When wolframite-type magnesium wolframate is calculated with optB88-vdW, the computed E_gap is 3.5 eV. In experiments on MgWO4 (P2/c), the optical gap is 4.17 eV (at an unstated temperature, by ultraviolet–visible spectroscopy, on a sample made by solid-state reaction).
We ran SevenNet-0 (machine-learned potential) on SrCaAu2Ga2 [P-3m1] (+0.75% uniaxial strain along [1-100]) and found that its total energy per atom referenced to zero strain is 0.221 meV/atom and its σ (uniaxial, tension positive) is 0.396 GPa.
When Rh2PdZn3 [P4/mmm] (+0.5% biaxial strain in the (100) plane) is calculated with r2SCAN+D3(BJ)-ATM, the volume is 13 Å3/atom.
We ran PBEsol on AsLi2Na [#160] and found that its incompressibility is 22 GPa.
We ran PET-OMAD-S (machine-learned potential) on Cd3InZn [#8] and found that its E_f is 0.1 eV/atom.
We ran r2SCAN on LiMoOsGa [F-43m] and found that its density of states N(E) averaged over approximately EF ± 0.2 eV is 0.102 states/eV per atom.
When Ir2Nb [#139] is calculated with rMS-RPBEl, the density of states N(E) averaged over approximately EF ± 0.2 eV is 1.329 states/eV per atom and the average electron speed at the Fermi level is 3.124 10⁵ m/s.
When Rb3Cr3Se2S4 [P1] is calculated with LDA, the largest local magnetic moment (spin contribution) is 2.783 μB.
We ran r2SCAN on Br4I2InNaSr2 [#1] (under 1 GPa pressure) and found that its a-axis length is 7.584 Å, its unit-cell parameter b is 7.970 Å, its unit-cell edge length c is 8.148 Å, its density ρ is 3.927 g/cm^3, its mean nearest-neighbour distance is 3.025 Å and its minimum first-shell distance around Br is 2.898 Å.
We ran PET-OMAD-S (machine-learned potential) on IrNb [#11] and found that its volume is 16 Å3/atom. In experiments on IrNb (P4/mmm), the volume is 15.65 Å³/atom (diffraction).
We ran HSE06 on SiZn2 [#225] (-1% isotropic strain within the (001) plane) and found that its computed E_gap is 0.0 eV.
We ran vdW-DF-cx on CaInZn2 [#123] and found that its density of states N(E) averaged over approximately EF ± 0.2 eV is 0.511 states/eV per atom, its Voigt–Reuss–Hill shear modulus is 31.25 GPa, its Young's modulus E in the Hill approximation is 77.86 GPa, its c11 is 81.90 GPa, its c12 is 30.82 GPa and its c13 is 39.62 GPa.